Calculated properties

| Crystal | Symmetry | System | expt. | Theory | Remark | Calculated VBM–CBM gap [eV] |
|---|---|---|---|---|---|---|
| C3Si | P-4m2 | -2% biaxial strain in the (001) plane | - | RPBE | - | 1.03 |
| diniobium carbide | #62 | -0.8% uniaxial strain along [010] | unstrained NbC0.5 (alloy, orthorhombic): band gap 0 eV (a metal, no gap) | GGA-PBEsol | - | 0.00 |
| cubic double perovskite OsCaBa2O6 | - | at 6 GPa | - | LDA | - | 0.00 |
| hexagonal diamond Si | P63/mmc | +2.4% uniaxial strain along [0001], other dimensions held | unstrained Si (4-layer polytype, P63/mmc): band gap 1.2 eV (optical transmission) | LDA | - | 0.40 |
| 2H-gallium phosphide | - | +3.6% shear strain between [0001] and [11-20] | GaP (P63mc): band gap 2.19 eV (nanostructure, film, 10 K, photoluminescence excitation) | GW (G0W0 from PBEsol) | - | 2.01 |
| ordered CdSi0.75Ge0.25N2 | #1 | on the lattice of Zn4Si3GeN8 | - | GGA-PBEsol | - | 2.28 |
| VZr3C4 | #221 | +2% biaxial strain in the (110) plane, other dimensions held | - | LDA | - | 0.00 |
| PbSb2O6-type CaSb2O6 | P-31m | +2.25% uniaxial strain along [1-100] | unstrained CaSb2O6 (layered structure, P-31m): band gap 3.6 eV | HSE06@PBE | - | 4.48 |
| zirconia | #137 | - | band gap 5.8 eV (tetragonal) | GW (G0W0 from PBE) | - | 5.47 |
| BiKO2 | #166 | - | - | HSE06@PBE | - | 1.87 |
| LuYO3 | P3m1 | +0.5% uniaxial strain along [11-20] | - | AM05 | - | 4.36 |
| indium phosphide | - | - | band gap 1.3 eV (p-type) | GW (G0W0 from LDA) | - | 1.24 |
| rock salt tin telluride | #225 | at 0.5 GPa | SnTe (NaCl type, Fm-3m) at ambient pressure: band gap 0.18 eV (300 K) | LDA | - | 0.00 |
| Cu2CoTi | #47 | +1.5% uniaxial strain along [100], other dimensions held | - | GGA-PBE | - | 0.00 |
| germanium diselenide | - | two-dimensional crystal, +1.6% biaxial strain in its plane | - | GGA-PBE | doubtful: the gap is so narrow that the bands may be crossed or inverted | 0.03 |
| zinc blende cadmium sulfide | #216 | - | band gap 2.4 eV (zincblende, 300 K, direct) | GW (G0W0 from PBE) | - | 1.87 |
| CuAsSe2 | #160 | - | - | GGA-PBEsol | - | 0.28 |
| TiWRu3Ni3 | Pmm2 | +4.5% biaxial strain in the (100) plane | - | GGA-PBEsol | - | 0.00 |
| AlSr3As3 | #64 | -4.5% uniaxial strain along [100], other dimensions held | - | HSE06@PBE | - | 1.63 |
| lead selenide | #63 | at 1 GPa | PbSe (halite, Fm-3m) at ambient pressure: band gap 0.27 eV | HSE06@PBE | doubtful: the k-points may have missed a band edge, or a crossing of bands | 1.08 |
| NbTaO5 | #12 | - | - | HSE06@PBE | - | 3.70 |
| GePH6F | - | two-dimensional crystal | - | PBE+D2 | - | 4.18 |
| NiRu3Si4 | #6 | -3.6% biaxial strain in the (100) plane, other dimensions held | - | r²SCAN+rVV10 | - | 0.00 |
| ScTaFe4 | P-6m2 | spins ferromagnetic | - | GGA-PBEsol | - | 0.00 |